Within SevenNet-l3i5 (machine-learned potential), Lu6Al2CO (space group P4/mmm, tetragonal) (periodic 1/1 multilayer) is found to have a V/N of 20.6 Å³ per atom.
Within MACE-MPA-0 (machine-learned potential), cubic BAs (space group F-43m, cubic) is found to have a V/N of 13.9 Å³ per atom. When BAs (F-43m) is measured, the volume is 13.63 Å³/atom (diffraction).
YLuH2ClI3 (space group P3m1, trigonal) (periodic 1/1 multilayer) was studied in HSE06+D3, where its direction-averaged hole mass m_h (harmonic mean) equals 1.236 m_0.
Within LDA, Cu3Ni3Li2 (space group R-3m) (1 + 1 superlattice) is found to have a V/N of 10.3 Å³ per atom.
the V-Cr-Au compound V3Cr3Au2 (space group R32, rhombohedral) (periodic 1/1 multilayer) was studied in SevenNet-0 (machine-learned potential), where its heat of formation equals 0.08 eV atom⁻¹.
AlGaSe3 (aluminum gallium selenide) (space group Pmm2, orthorhombic) (periodic 2/2 multilayer) was studied in r2SCAN+D4, where its heat of formation equals -0.84 eV atom⁻¹.
Within PBEsol, MnRhCoAl (space group F-43m) is found to have a density of 8.253 g/cm3, an average nearest-neighbor distance ⟨d_NN⟩ of 2.516 Å, an a of 5.811 Å and an average distance from Al to its 8 nearest neighbors of 2.516 Å.
Within PET-OMat-S (machine-learned potential), Li3AgH4S4 (space group P2) is found to have a Voigt–Reuss–Hill shear modulus of 6.79 GPa, an E_VRH of 18.51 GPa, a maximum zone-centre phonon frequency ω_max of the modelled cell of 2608 cm-1, a ν_H of 0.363, a polycrystalline longitudinal sound velocity of 3.809 km/s and a shear sound speed (polycrystalline) of 1.765 km/s.
Within PBEsol, the Pd-Ag-Ga compound Pd2AgGa (space group P4/mmm, tetragonal) is found to have an electronic DOS in a window of about ±0.4 eV centered on the Fermi energy of 0.291 states/eV per atom.
ordered BiSeI0.5Cl0.5 (space group P3m1, trigonal) (periodic 2/2 multilayer) was studied in r2SCAN+D3(BJ), where its heat of formation equals -0.69 eV atom⁻¹.
Within r²SCAN, ordered Zr0.5Ti0.5Si (space group Pmn21, orthorhombic) is found to have an a of 3.716 Å, a b of 6.753 Å, a unit-cell parameter c of 5.173 Å, a density of 4.996 g/cm3, an average nearest-neighbor distance ⟨d_NN⟩ of 2.535 Å and an average distance from Ti to its 7 nearest neighbors of 2.648 Å.
CaMgZn2O2S2 (space group P3m1, trigonal) (periodic 1/1 multilayer) was studied in SevenNet-0 (machine-learned potential), where its heat of formation equals -1.69 eV atom⁻¹.